rigid-ion Morse (force field) run on ZrGeO₄ (space group P4/nbm, #125), +1% (001) biaxial strain finished: volume = 10.5 Å3/atom [measured: unstrained ZrGeO4 (I41/a): volume = 10.41 Å³/atom (diffraction)]
MACE-MPA-0 (machine-learned potential) run on copper germanide (Cu₆Ge) (space group R-3m, #166) finished: E_form = 0.03 eV atom⁻¹
HSE06+D3 run on YLuCl₂Br₄ (space group C2, #5), -0.75% (001) biaxial strain finished: calculated bandgap energy = 5.34 eV
PET-OMAD-S (machine-learned potential) run on lithium barium platinum oxide (LiBa₂PtO₆) (space group P4/mmm, #123), ordering with P4/mmm symmetry, 67% of pairs unlike finished: E − E(Fm-3m ordering) = 168.5 meV/atom
r²SCAN run on intermetallic VRh (space group P4/mmm, #123), +2% uniaxial deformation along [100] finished: c = 3.591 Å, density = 9.448 g cm⁻³, average nearest-neighbor distance = 2.644 Å, minimum first-shell distance around V = 2.644 Å, longest center-to-vertex distance in the V coordination polyhedron = 2.774 Å, average lateral strain = -0.534 % [measured: unstrained VRh (P4/mmm): a = 2.749, c = 3.595 Å (diffraction)]
HSE06+D3 run on rhombohedral YOCl finished: calculated smallest valence-to-conduction band gap at the same k-point = 6.314 eV, shear modulus (VRH average) = 17.93 GPa, isotropic Young's modulus in the Voigt–Reuss–Hill (VRH) scheme = 46.37 GPa, elastic constant C11 = 130.6 GPa, elastic constant C12 = 43.00 GPa, elastic constant C13 = 11.48 GPa
optPBE-vdW run on C₁₄H₄Br₆N₄ (space group P-1, #2) finished: volume = 15.7 Å3/atom
GFN1-xTB (tight binding) run on Si₂CN₄ (space group Aea2, #41), -0.5% uniaxial deformation along [010] finished: electron effective mass m* = 1.62 mₑ
PBEsol run on lutetium scandium indium nitride (LuSc₂InN₄) (space group P2/m, #10) (remark: doubtful) finished: average high-frequency dielectric constant = 10.94, static refractive index n(0) averaged over directions = 3.307
LDA run on BiTaS4 (space group P2/m) (remark: without LO-TO splitting) finished: highest phonon wavenumber at q = 0 (without LO–TO splitting) = 352 cm-1
r2SCAN+rVV10 run on Hf₃PtS₄Te₄ (space group P2/m, #10) finished: calculated bandgap energy = 0.00 eV
LDA run on rock-salt GaTe (space group Fm-3m), +0.75% uniaxial strain along [001] finished: volume = 23.8 Å3/atom [measured: unstrained GaTe (C2/m): volume = 29.94 Å³/atom (diffraction)]
r2SCAN+D3(BJ) run on HgBr (space group I4/mmm), on the lattice of HgCl finished: direction-averaged hole mass m_h (harmonic mean) = 0.519 mₑ
LDA run on intermetallic Ti₂NbMn₃ (space group P4/mmm, #123) finished: volume = 12.7 Å3/atom
MACE-MPA-0 (machine-learned potential) run on intermetallic Hf₂NbMn₃ (space group R-3m, #166) finished: volume = 15.8 Å3/atom
r²SCAN run on intermetallic U₂NiCdSn₂ (space group P-6m2, #187) (remark: doubtful) finished: E_form = -0.12 eV atom⁻¹
r²SCAN run on intermetallic CoAgAu₅ (space group R3m, #160), spins antiparallel between neighbouring (0001) planes finished: electronic DOS in a window of about ±0.4 eV centered on the Fermi energy = 0.427 states/eV per atom, largest atomic spin magnetic moment = 2.158 Bohr magnetons
HISS run on gallium indium aluminum nitride (GaIn₃AlN₅) (space group R3m, #160) finished: calculated smallest valence-to-conduction band gap at the same k-point = 1.866 eV
r²SCAN run on nickel tungsten sulfide (NiWS₄) (space group P2/c, #13) finished: electronic DOS in a window of about ±0.4 eV centered on the Fermi energy = 0.556 states/eV per atom
PBEsol run on HfGaB4 (space group Immm), on the lattice of AlGaB4 finished: electronic DOS in a window of about ±0.2 eV centered on the Fermi energy = 0.182 states/eV per atom
PET-MAD-S 1.6+D3(BJ) (machine-learned potential) run on Hf₂GeSiO₈ (space group P-4m2, #115), +1.5% (001) biaxial strain finished: strain-induced change in total energy = 4.493 meV/atom, half-trace of the in-plane stress tensor (compression negative) = 4.053 GPa
r²SCAN run on KVCl6 (space group F-43m), +2% uniaxial strain along [111] (remark: doubtful) finished: electron effective mass m* = 1.95 mₑ
HSE06 run on palmierite-type Sr₃V₂O₈, -1.5% (0001) biaxial strain finished: volume = 13.9 Å3/atom [measured: unstrained Sr3V2O8 (R-3m): volume = 14.10 Å³/atom (diffraction)]
r2SCAN+rVV10 run on CH₄N₂S (space group P2₁2₁2, #18), pressure: 0.5 GPa (remark: doubtful) finished: direction-averaged hole mass m_h (harmonic mean) = 1.667 mₑ
PBEsol run on Al4CO4 (space group Cmc21), -1% biaxial strain in the (001) plane finished: volume = 12.3 Å3/atom [measured: unstrained Al4CO4 (Cmc21): volume = 12.46 Å³/atom (diffraction)]
HSE12 run on As₄S₃ (space group R-3m, #166) finished: calculated bandgap energy = 0.47 eV
rSCAN run on Ge₆SnSi₃C₆ (space group Pm, #6), +1% (001) biaxial strain finished: calculated smallest valence-to-conduction band gap at the same k-point = 0.442 eV
optB88-vdW run on zinc lead telluride (ZnPbTe₂) (space group P4/mmm, #123) finished: Debye temperature (elastic) = 188.7 K
r2SCAN+rVV10 run on WC-type ZrTe, +3% uniaxial deformation along [1-100] finished: calculated bandgap energy = 0.00 eV
r2SCAN+rVV10 run on titanium zirconium tin sulfide (TiZrSnS₆) (space group R-3, #148), ordering with R-3 symmetry, 0% of pairs unlike finished: E_form = -1.29 eV atom⁻¹
r²SCAN run on intermetallic WNi₂ (space group Cmcm, #63), -2% (001) biaxial strain finished: longest center-to-vertex distance in the W coordination polyhedron = 2.593 Å, strain perpendicular to the (001) plane = 1.337 %
mBEEF run on MoAg (space group Pmma) finished: electronic DOS in a window of about ±0.2 eV centered on the Fermi energy = 0.764 states/eV per atom, average Fermi velocity = 4.040 10⁵ m/s